NaSeO₄ in P1̄, #2
functional: r2SCAN
atomic volume: 14.1 Å^3/atom

PtPdCaGe₂ in I4̄m2, #119
functional: BLYP
atomic volume: 20.8 Å^3/atom

MoV₄ in R3̄m, #166
functional: r2SCAN+SOC
atomic volume: 13.7 Å^3/atom

hexagonal Laves phase Al₂Zr
functional: HSE06
atomic volume: 17.5 Å^3/atom

LiBeP in P4/nmm, +1.5% uniaxial strain along [001]
functional: PET-OMAD-S (machine-learned potential)
atomic volume: 12.9 Å^3/atom
measured: unstrained LiBeP (P4/nmm): volume 13.15 Å³/atom (diffraction)

Cd2Hg4Te3SSe2 in P1
functional: r2SCAN
atomic volume: 31.6 Å^3/atom

GaIn₂N₃ in P3̄m1, #164, +0.75% axial strain in the [0001] direction
functional: PBEsol
atomic volume: 11.6 Å^3/atom

Ba2Mg2O2SeTe in P3m1
functional: SevenNet-0 (machine-learned potential)
atomic volume: 26.6 Å^3/atom

D1a Ni₄W
functional: BEEF-vdW
atomic volume: 11.9 Å^3/atom
measured: volume 11.67 Å³/atom (diffraction)

ZnRu₂V in P4/mmm, #123, -1.5% axial strain in the [110] direction
functional: LDA
atomic volume: 12.7 Å^3/atom

Ag₂BaSiS₂Te₂ in C2, #5
functional: HSE06
atomic volume: 28.1 Å^3/atom

hexagonal close-packed Ni
functional: r2SCAN+rVV10
atomic volume: 10.4 Å^3/atom
measured: Ni (Fm-3m): volume 10.94 Å³/atom (293 K, diffraction)

In3AlN4 in P-43m
functional: PET-MAD-S 1.6 (machine-learned potential)
atomic volume: 14.1 Å^3/atom

L10 FePt in P4/mmm, at 12 GPa
functional: MACE-MPA-0 (machine-learned potential)
atomic volume: 13.3 Å^3/atom
measured: FePt (P4/mmm) at ambient pressure: volume 13.80 Å³/atom (diffraction)

Al₂BAs₃ in P3m1, #156, under 4.5 GPa
functional: WC
atomic volume: 18.9 Å^3/atom

Ga₃NAs₂ in P3m1, #156
functional: HSEsol
atomic volume: 18.4 Å^3/atom